DFT results

DFT (PBE) predicts that ordered Si2.5Ge0.5N4 (I-4, #82) has an average volume per atom of 10.1 Å3/atom.
SevenNet-0 (machine-learned potential) gives ordered AuBr0.5Cl0.5 (I41md, #109) an average volume per atom of 30.1 Å3/atom.
Experimentally, SiO2 (P3121) has a volume of 12.56 Å³/atom (diffraction). Tersoff (force field) predicts that β-cristobalite SiO2 (I-42d, #122) has an average volume per atom of 15.9 Å3/atom.
Measurements on GaTe (C2/m) find a volume of 29.94 Å³/atom (diffraction). PBE+D3(BJ) gives hexagonal GaTe (P63/mmc, #194) an average volume per atom of 29.9 Å3/atom.
Experimentally, MgSiO3 (R-3) has a volume of 8.75 Å³/atom (diffraction). rigid-ion Morse (force field) gives akimotoite (MgSiO3) (R-3) an average volume per atom of 9.3 Å3/atom.
Experimentally, AlAs (F-43m) has a volume of 22.67 Å³/atom (diffraction). PET-MAD-S 1.6 (machine-learned potential) gives zinc blende AlAs (F-43m, #216) an average volume per atom of 22.9 Å3/atom.
SevenNet-l3i5 (machine-learned potential) gives ordered Zr0.5Ti0.5H (Pm, #6) an average volume per atom of 11.7 Å3/atom.
DFT (PBE) gives ordered GaAs0.6Sb0.4 (R3m, #160) an average volume per atom of 26.2 Å3/atom.
MACE-MPA-0 (machine-learned potential) gives Ti2NbVO8 (C222, #21) an average volume per atom of 12.4 Å3/atom.
PET-MAD-S 1.6 (machine-learned potential) predicts that Sr2NF (R-3m, #166) has an average volume per atom of 19.1 Å3/atom.
Stillinger-Weber (force field) predicts that CdZn2Se3 (P3m1, #156) has an average volume per atom of 24.3 Å3/atom.
In experiments on BaCl2 (Fm-3m), the volume is 32.95 Å³/atom (diffraction). r2SCAN meta-GGA predicts that cubic BaCl2 (Fm-3m, #225) has an average volume per atom of 32.9 Å3/atom.
DFT-LDA predicts that Sn4S5TeSe2 (Cm) has an average volume per atom of 24.5 Å3/atom.
Experimentally, Si (Fd-3m) has a volume of 20.02 Å³/atom (298 K, diffraction). PET-OMAD-S (machine-learned potential) predicts that R8 Si has an average volume per atom of 17.6 Å3/atom.
Experimentally, TaS2 (Fmm2) has a volume of 35.06 Å³/atom (diffraction). DFT-LDA predicts that 1T-TaS2 (P-3m1) has an average volume per atom of 17.8 Å3/atom.
DFT-LDA gives Ag6InSn (P4/mmm, #123) an average volume per atom of 17.5 Å3/atom.
In the lab, PdSe2 (Pbca) shows a volume of 21.20 Å³/atom (diffraction). PET-OMat-S (machine-learned potential) gives pyrite-type PdSe2 an average volume per atom of 20.7 Å3/atom.
In experiments on BiI (C2/m), the volume is 39.78 Å³/atom (diffraction). PBE+D3(BJ) gives β-BiI an average volume per atom of 39.4 Å3/atom.
DFT (PBE) predicts that LuPtSn (P-62m, #189) has an average volume per atom of 21.3 Å3/atom.
In experiments on K3NaSe2O8 (P-3m1), the volume is 16.29 Å³/atom (diffraction). MACE-MPA-0 (machine-learned potential) gives glaserite-type K3NaSe2O8 (P-3m1) an average volume per atom of 16.9 Å3/atom.
r2SCAN meta-GGA gives Cu2AlInSe4 (I-4) an average volume per atom of 23.1 Å3/atom.
PET-OMat-S (machine-learned potential) gives TiMo2WFe8 (P3m1) an average volume per atom of 12.3 Å3/atom.
TPSS gives KIn2Ga (F-43m, #216) an average volume per atom of 26.6 Å3/atom.
PET-OMat-S (machine-learned potential) gives ordered NiGe0.5Si0.5 (Pmc21, #26) an average volume per atom of 12.9 Å3/atom.